Computed values

When monoclinic Co1 Fe1 Si2 (space group P2_1) is calculated with r²SCAN, the mean absorption of a small sphere in water from 400 to 700 nm is 9.7 μm² per μm³. We ran r2SCAN with the gap of HSE06, with independent particles on Ca2ScNbO6 (space group P21/c) and found that its highest principal long-wave refractive index is 2.06 and its energy of the single oscillator that stands for its dispersion is 8.7 eV. When monoclinic Cu1 H6 O6 Sr2 (space group P2_1/c) is calculated with PBEsol, on the structure from r2SCAN+U, of the electrons alone, at long wavelengths, the refractive index in PBEsol is 1.873 and the birefringence in PBEsol is 0.092. We ran r²SCAN on BaPtGe (space group P213) and found that its volume is 26.1 Å³/atom. Measurements on BaPtGe (P213) find a volume of 25.59 Å³/atom (diffraction). When LiNbO3-type ZnSnO3 is calculated with TASK, the calculated excess of the least direct gap over the band gap in TASK is 0.00 eV. When orthorhombic Nb5 Ti1 (space group Cmmm) is calculated with r²SCAN, the net magnetic moment is 0.00 μB/atom. When triclinic P4 Ru1 Si4 (space group P1) is calculated with HSE06, the calculated least direct gap is 2.43 eV. We ran r²SCAN on rhombohedral C2 Nb2 V1 (space group R-3m) (spin-orbit: if heavy) and found that its resistivity at 300 K of a square wire 8 nm wide in r2SCAN, with any correction for spin-orbit coupling is 30.4 μΩ cm. When YWN3 (space group C2/c) is calculated with r²SCAN, the bulk modulus is 72 GPa. When orthorhombic In1 La2 Te1 (space group Cmcm) is calculated with r2SCAN+rVV10, the net magnetic moment is 0.00 μB/atom. When a tetragonal SrHfO3(1 1 0) slab (space group I4/mcm) is calculated with r²SCAN, the surface energy is 1.29 J/m2. We ran r²SCAN on Hf2CS MAX phase and found that its shear modulus is 130 GPa and its Young's modulus is 316 GPa. We ran r2SCAN+rVV10 on monoclinic Ni3 Te2 (space group P2_1/m) and found that its width of the hyperbolic range of photon energy is 0.00 eV, its chroma C* is 11, its lightness L* is 73.2, its redness a* is 7, its yellowness b* is 9 and its least plasma energy over polarisations is 2.56 eV. When Zr4C2O (space group C2/m) is calculated with Meep, on r2SCAN, the contrast of the mask's dense lines is 96.7 % and the mask's difference in best focus between two pitches is 6.1 nm. We ran r2SCAN+D4 on dehydroxylated pyrophyllite (Al2Si4O11) (space group P-1) and found that its lattice thermal conductivity along a at 300 K by the Boltzmann equation in r2SCAN is 10.68 W/(m K), its lattice thermal conductivity along b at 300 K by the Boltzmann equation in r2SCAN is 10.71 W/(m K), its lattice thermal conductivity along c at 300 K by the Boltzmann equation in r2SCAN is 1.76 W/(m K), its share of the heat-carrying phonons' scattering that is by four-phonon collisions at 300 K by the Boltzmann equation in r2SCAN is 22.6 %, its free path beyond which half of the heat is carried at 300 K by the Boltzmann equation in r2SCAN is 9.4 nm and its mean lattice thermal conductivity with one isotope of each element at 300 K by the Boltzmann equation in r2SCAN is 8.04 W/(m K). When tetragonal Hf2 Pt1 (space group I4/mmm) is calculated with r²SCAN, the shear modulus is 66 GPa and the Young's modulus is 174 GPa. We ran r²SCAN on tetragonal Ca1 Cd2 Cu9 (space group P4/mbm) and found that its ratio of the second-greatest to the greatest of the three principal plasma energies is 1, its share of sunlight that a flat surface absorbs is 22 %, its transmittance of daylight through a film 10 nm thick is 37 %, its plasmonic quality −ε1/ε2 at 633 nm is 1.61, its reflectance at 633 nm is 77 % and its contrast of the reflectance between polarisations at 633 nm is 2 points. When tetragonal Cu2 La3 (space group I4/mmm) is calculated with r²SCAN, the formation energy is -0.09 eV/atom. When monoclinic F2 Na1 O2 V1 (space group P2/c) (temperature: 300) is calculated with r²SCAN, the lattice thermal conductivity in its best direction at 300 K by the Boltzmann equation in r2SCAN is 2.80 W/(m K), the mean lattice thermal conductivity with one isotope of each element at 300 K by the Boltzmann equation in r2SCAN is 1.87 W/(m K), the share of the heat-carrying phonons' scattering that is by four-phonon collisions at 300 K by the Boltzmann equation in r2SCAN is 13.0 %, the free path beyond which half of the heat is carried at 300 K by the Boltzmann equation in r2SCAN is 6.3 nm, the lattice thermal conductivity along a at 300 K by the Boltzmann equation in r2SCAN is 1.48 W/(m K) and the lattice thermal conductivity along b at 300 K by the Boltzmann equation in r2SCAN is 1.33 W/(m K). When PTeO5 (space group Pnma) is calculated with G0W0 from r2SCAN, the lifetime of electrons at 2 eV by G0W0 is 0.9 fs, the inelastic mean free path of electrons at 2 eV by G0W0 is 0.6 nm, the inelastic mean free path of electrons at 5 eV by G0W0 is 0.6 nm, the lifetime of holes at 2 eV by G0W0 is 7.4 fs and the inelastic mean free path of holes at 2 eV by G0W0 is 0.84 nm. When tetragonal Co1 Ge1 Pr1 (space group P4/nmm) is calculated with Meep, on r2SCAN, the wire-grid extinction ratio at 193 nm is 20.5 dB and the wire-grid transmittance at 193 nm is 31 %. We ran r²SCAN on Ag2BeSiTe4 (space group I-42m) and found that its volume is 28.2 Å³/atom. When SrFeN2 (space group P-1) is calculated with Boltzmann equation in the hybrid HSE06, the share of the lattice thermal conductivity that is tunnelling between modes at 300 K by the Boltzmann equation in HSE06 is 11.28 % and the mean width of the phonons, as a share of their frequency, at 300 K by the Boltzmann equation in HSE06 is 2.96 %. We ran r2SCAN, harmonic on orthorhombic C1 Nb1 V2 (space group Cmcm) and found that its lowest optical phonon at Γ (negative if imaginary) by r2SCAN is 175 cm⁻¹, its highest phonon at Γ without the LO shift by r2SCAN is 566 cm⁻¹, its lowest phonon among the waves that double the cell (negative if imaginary) by r2SCAN is 112 cm⁻¹, its most imaginary phonon (negative, or 0 if there is none) by r2SCAN is 0 cm⁻¹, its top of the phonon spectrum by r2SCAN is 577 cm⁻¹ and its mean phonon frequency by r2SCAN is 320 cm⁻¹. When NiAs-type BaO is calculated with HSE06, the calculated least direct gap is 3.84 eV and the calculated band gap with spin-orbit coupling is 3.80 eV. In the lab, BaO (Fm-3m) shows a band gap of 4.2 eV (single crystal). In the lab, BaO (NaCl type, Fm-3m) shows a smallest direct gap of 3.98 eV (single crystal, 2 K, direct gap at X point). We ran r²SCAN on monoclinic Ce2 O1 S2 (space group P2_1/c) (remark: without scattering by spins) and found that its lattice thermal conductivity along a at 300 K by the Boltzmann equation in r2SCAN is 2.70 W/(m K), its lattice thermal conductivity along b at 300 K by the Boltzmann equation in r2SCAN is 3.44 W/(m K), its lattice thermal conductivity along c at 300 K by the Boltzmann equation in r2SCAN is 3.22 W/(m K), its mean lattice thermal conductivity with one isotope of each element at 300 K by the Boltzmann equation in r2SCAN is 3.10 W/(m K) and its lattice thermal conductivity in its best direction at 300 K by the Boltzmann equation in r2SCAN is 3.44 W/(m K). When tetragonal As4 Be1 Hg1 Si2 (space group I-4) (temperature: 300) is calculated with Boltzmann equation in PET-MAD, on a structure that the potential relaxed and DFT didn't, the mean lattice thermal conductivity at 300 K by the Boltzmann equation in a learned potential is 11.11 W/(m K), the lattice thermal conductivity in its best direction at 300 K by the Boltzmann equation in a learned potential is 11.77 W/(m K), the lattice thermal conductivity in its worst direction at 300 K by the Boltzmann equation in a learned potential is 9.80 W/(m K), the ratio of the best direction's lattice thermal conductivity to the worst's at 300 K by the Boltzmann equation in a learned potential is 1.20, the mean lattice thermal conductivity with one isotope of each element at 300 K by the Boltzmann equation in a learned potential is 11.20 W/(m K) and the mean width of the phonons, as a share of their frequency, at 300 K by the Boltzmann equation in a learned potential is 0.58 %. We ran HSE06 on orthorhombic Bi1 Li1 Sr1 (space group Pnma) (carriers: both) and found that its least vertical distance from the holes' band to the next, near its edge, in HSE06 is 0.10 eV. We ran r²SCAN on tetragonal Ag1 In1 Po4 Zn2 (space group I-42m) and found that its formation energy is -0.25 eV/atom. When InGeTe3 (space group R-3) (carriers: electrons) is calculated with HSE06 with spin-orbit coupling where it matters, at 300 K, the density-of-states mass of the electrons in HSE06 is 0.16 mₑ. When Mg2InSbN4 (space group Pmn21) is calculated with r2SCAN+rVV10, the volume is 13.8 Å³/atom. We ran r²SCAN on monoclinic O4 Pb1 Zr1 (space group P2/c) and found that its electronic permittivity by r2SCAN is 5.38.